DFT results

rhombohedral Li4Y3AsS8 (space group No. 166) by r²SCAN => conduction-band effective mass 0.51 mₑ
Ba2CoO4 (space group Cmcm) by r2SCAN+U => volume 19.5 Å3/atom [experimental value: Ba2CoO4 (P21/c): volume 16.64 Å³/atom (293 K, diffraction)]